First-principles data

Pb4HfZrSn2O12 [Amm2], -0.5% biaxial strain in the (100) plane | GGA-PBEsol | atomic volume: 14 Å^3/atom
HfZrV2Si4 [Pm], in the unit cell of HfZrTi2Si4 | DFT-LDA | calculated E_gap: 0.0 eV
cubic SrTiO3 [Pm-3m], at 16 GPa | GGA-PBEsol | atomic volume: 11 Å^3/atom; vs experimental value: SrTiO3 (Pm-3m) at ambient pressure: volume = 11.91 Å³/atom (diffraction)
ZrPtS4 [P2/m], -1.5% biaxial strain in the (100) plane | PBE0@PBE | calculated direct gap Eg,dir: 2.375 eV
Sb2S2Te [I4/mmm], external pressure of 4.5 GPa | r²SCAN | unit-cell edge length a: 4.414 Å | cell parameter along the c axis: 12.24 Å | ρ: 6.063 g/cm³ | nearest-neighbor distance averaged over all atoms: 2.804 Å | shortest Te nearest-neighbour distance: 3.526 Å | largest Te–ligand distance in the first coordination shell: 3.772 Å
InS, two-dimensional (2D) nanosheet, both in-plane lattice constants changed by +3% | HSE06@PBE | ionisation energy: 6.7 eV
MgCdHg2Te4 [Pmm2] | GGA-PBE (remark: doubtful: the gap is so narrow that the bands may be inverted) | electron effective mass m*: 0.03 mₑ
PdAu2In3 [R3m] | PET-OMat-S (machine-learned potential) | atomic volume: 23 Å^3/atom